1. PdTl2Cl3Br (No. 38): r²SCAN length of lattice vector a 4.233 Å, unit-cell parameter b 10.46 Å, lattice parameter c 10.06 Å, density ρ 5.231 g/cm³, mean NN distance 2.617 Å, smallest first-neighbour distance of chlorine 2.317 Å
2. ZnO (No. 156), (0001) biaxial strain, ε = -1.2%: HSE06 (remark: without LO-TO splitting) highest-frequency Γ mode without LO–TO splitting 583 1/cm [experiment: ZnO (P63mc): highest zone-centre phonon 552 cm⁻¹ (the silent B1 mode, at 10 K, by inelastic neutron scattering, on a single crystal)]